DFT results

DFT (PBEsol) run on tetragonal SrPdTe in I4_1md (remark: without LO-TO splitting) finished: top optical phonon = 183 cm⁻¹
r2SCAN meta-GGA run on rhombohedral Ge4SSeTe2 in R3m, at 1.5 GPa (remark: without LO-TO splitting) finished: top optical phonon = 239 cm⁻¹
PET-OMat-S (machine-learned potential) run on TaCu2Al in Fm-3m (remark: without LO-TO splitting) finished: top optical phonon = 261 cm⁻¹
DFT (PBEsol) run on tetragonal FeGa2Te4 in P-42m, -3.6% uniaxial strain along [001] (remark: not the ground state; without LO-TO splitting) finished: top optical phonon = 236 cm⁻¹
HSE06 hybrid DFT run on B3 BeS, +2% biaxial strain in the (110) plane, other dimensions held (remark: without LO-TO splitting) finished: top optical phonon = 557 cm⁻¹
r2SCAN meta-GGA run on trigonal Cd2OS in P3m1, at 0.5 GPa (remark: without LO-TO splitting) finished: top optical phonon = 423 cm⁻¹
r2SCAN meta-GGA run on tetragonal Ti2VSi2 in P4/mbm, +1% uniaxial strain along [110], other dimensions held (remark: without LO-TO splitting) finished: top optical phonon = 487 cm⁻¹
DFT (PBEsol) run on rhombohedral BaBiO3 in R-3 (remark: without LO-TO splitting) finished: top optical phonon = 480 cm⁻¹ [observed: BaBiO3 (monoclinic distorted perovskite, C2/m): highest zone-centre phonon = 570 cm⁻¹ (Raman scattering)]